PBEsol gives M-type LuTaO4 (C2/c) (-0.8% biaxial strain in the (001) plane) a static dielectric constant of 19.5. In experiments on unstrained LuTaO4 (M'-type fergusonite, P2/a, P2/c), the static permittivity is 16.2 (ceramic, 300 K, infrared reflectivity fit).

PBEsol predicts that Ba₂ZnO₂Cl₂ (C2/m, No. 12) has a static dielectric constant of 12.3.

r2SCAN gives Li₃Tl₂Br₅ (C2/m, No. 12) a static dielectric constant of 15.2.

PBEsol predicts that K₂ScInI₄Br₂ (P1̄, No. 2) (at the lattice parameters of Rb₂ScInI₄Br₂) has a static dielectric constant of 14.2.

LDA gives KHCl₂ (R3̄m, No. 166) (at the lattice parameters of TlHCl₂) a static dielectric constant of 6.6.

r2SCAN gives Hf3N4 (C2/m) (-0.75% biaxial strain in the (001) plane) (remark: doubtful) a static dielectric constant of 39.9. Experimentally, Hf3N4 (amorphous) has a static permittivity of 30 (film, grown by atomic layer deposition).

PBEsol gives NaCuSe (Cmcm) (at 4 GPa) a static dielectric constant of 11.1.

PBEsol gives BeHgS2 (P-4m2) (remark: doubtful) a static dielectric constant of 16.5.

PBEsol gives SnO2 (C2/m) a static dielectric constant of 9.0. Measurements on SnO2 (cassiterite, P42/mnm) find a static permittivity of 14 (natural mineral grains).

PBEsol gives Sr₂OIBr (Ima2, No. 46) a static dielectric constant of 11.0.

r2SCAN predicts that RbK₃Zn₂As₂H₂ (Pm, No. 6) (uniaxial [001] strain of -3.6%, laterally clamped) has a static dielectric constant of 8.8.

r2SCAN predicts that TlO₃Cl (R3m, No. 160) has a static dielectric constant of 15.7.